CaVCrB6 (space group No. 44)
functional: PET-OMAD-S (machine-learned potential)
V/N: 9 A^3/atom

Co2Pd3Fe (space group No. 25)
functional: DFT (PBEsol)
net spin moment: 1.3 Bohr magnetons per atom

SrMgPd2Zn (space group No. 119)
functional: HSE06 hybrid DFT
computed E_g: 0.0 eV

TiPt2Al (space group No. 225)
functional: PET-OMat-S (machine-learned potential)
E_form: -0.9 eV/atom

PbLaAgS2Se (space group Cmcm)
functional: HSE06 hybrid DFT
computed E_g: 2.3 eV

In4SeS2 (space group No. 166), at the lattice parameters of Bi4SeS2
functional: r2SCAN+rVV10
near-Fermi-level density of states (DOS, window half-width ≈ 0.2 eV): 0.289 states/eV per atom

MnRh (space group No. 221)
functional: PET-OMat-S (machine-learned potential)
remark: without LO-TO splitting
ω_max(Γ): 217 cm^-1

In4GaN4Sb (space group R3m)
functional: r2SCAN+rVV10
near-Fermi-level density of states (DOS, window half-width ≈ 0.2 eV): 0.126 states/eV per atom

WMoP2As2 (space group Cm), +2.25% biaxial strain in the (010) plane
functional: DFT (PBEsol)
V/N: 16 A^3/atom

Co2Pt3 (space group No. 12)
functional: MACE-MPA-0 (machine-learned potential)
lowest zone-center optical phonon frequency (negative if imaginary): 100.4 cm^-1

CrMoC2 (space group No. 187)
functional: r2SCAN meta-GGA
elastic constant C13: 178.8 GPa
elastic constant C33: 853.7 GPa
elastic constant C44: 256.2 GPa
Poisson's ratio (Hill): 0.223
polycrystalline longitudinal sound velocity: 9.412 km s⁻¹
v_t (polycrystal): 5.623 km s⁻¹

Ni2Cu (space group No. 164), (0001) biaxial strain, ε_∥ = +1.5%, ε_⊥ = 0
functional: revTPSS
net spin moment: 0.3 Bohr magnetons per atom

SrGa6 (space group No. 123)
functional: DFT (PBEsol)
V/N: 20 A^3/atom

CrSeO6 (space group No. 123)
functional: DFT (PBEsol)
E_form: -0.7 eV/atom

Sc5Pt4Sn (space group P4/mmm), +0.8% uniaxial strain along [100]
functional: LDA (VWN)
computed E_g: 0.0 eV

CaLaAlSn (space group No. 38)
functional: DFT (PBEsol)
near-Fermi-level density of states (DOS, window half-width ≈ 0.2 eV): 0.608 states/eV per atom
avg. Fermi velocity v_F: 2.934 10⁵ m/s
Voigt–Reuss–Hill shear modulus: 28.13 GPa
E_VRH: 71.02 GPa
Poisson's ratio (Hill): 0.263
polycrystalline longitudinal sound velocity: 4.347 km s⁻¹

C9H9NO2 (space group P-1), +1.2% biaxial strain in the (001) plane
functional: rVV10
V/N: 9 A^3/atom
experiment: unstrained C9H9NO2 (P-1): volume 9.22 Å³/atom (150 K, diffraction)

Ni3P2 (space group No. 115), under uniaxial strain of +2% in the [100] direction
functional: DFT-LDA
computed E_g: 0.0 eV

CsLiTeBr4Cl2 (space group No. 5)
functional: GW (G0W0@r2SCAN)
computed E_g: 4.6 eV

NbMnRhAl (space group F-43m)
functional: r2SCAN meta-GGA
E_form: -0.5 eV/atom

TiCo (space group No. 62)
functional: LDA+SOC
near-Fermi-level density of states (DOS, window half-width ≈ 0.2 eV): 0.835 states/eV per atom

RhCo2Ir2Al5 (space group P4/mmm)
functional: HSE06 hybrid DFT
remark: doubtful
E_form: -1.0 eV/atom

TaRh (space group No. 51)
functional: HSE06 hybrid DFT
near-Fermi-level density of states (DOS, window half-width ≈ 0.4 eV): 0.641 states/eV per atom

HfTa4MoSi4 (space group No. 83)
functional: DFT-LDA
computed E_g: 0.0 eV

InZr4TiN4 (space group Cm)
functional: r2SCAN meta-GGA
V/N: 14 A^3/atom

Heusler MnCo2Si (space group No. 225), (001) biaxial strain, ε_∥ = +2.4%, ε_⊥ = 0
functional: HSE06 hybrid DFT
computed E_g: 0.0 eV
experiment: unstrained MnCo2Si (full-Heusler, Fm-3m): band gap 0 eV (metallic, no gap)

RuCu3Ni5 (space group No. 119)
functional: r2SCAN meta-GGA
E_form: 0.6 eV/atom

Sc3CoPb3Ge2 (space group No. 189)
functional: PBEsol+SOC
net spin moment: 0.1 Bohr magnetons per atom

CdTa2O6 (space group No. 136)
functional: HSE06 hybrid DFT
computed E_g: 4.2 eV

HfZr2S3Se3 (space group No. 146)
functional: MS1
effective mass of electrons: 0.61 m0

C15 UIr2
functional: optPBE-vdW
near-Fermi-level density of states (DOS, window half-width ≈ 0.2 eV): 1.742 states/eV per atom
degree of spin polarisation around E_F: 39.85 %
largest atomic spin magnetic moment: 1.565 μB

matlockite-type BiOBr, under biaxial strain of -4.5% in the (001) plane
functional: rev-vdW-DF2
effective mass of electrons: 0.35 m0